DFT results

Crystal	Symmetry	Theory	Result	lab value
KSb5S8	Pc	rVV10	computed E_gap 1.40 eV	optical gap 1.82 eV (crystalline)
zircon-type TmPO4	-	PBE0	a 6.821 Å; unit-cell edge length c 5.940 Å	a = 6.83, c = 5.98 Å (xenotime, single crystal, single-crystal X-ray diffraction)
rhombohedral CrBr3	R-3	PBE0	a 6.401 Å; unit-cell edge length c 21.110 Å	a = 6.302, c = 18.332 Å (rhombohedral BiI3 type, 300 K, hexagonal setting, powder diffraction)
CeNi2Al3	P6/mmm	r²SCAN+D4	a 5.247 Å; unit-cell edge length c 4.012 Å	a = 5.329, c = 4.052 Å (polycrystal, powder X-ray diffraction)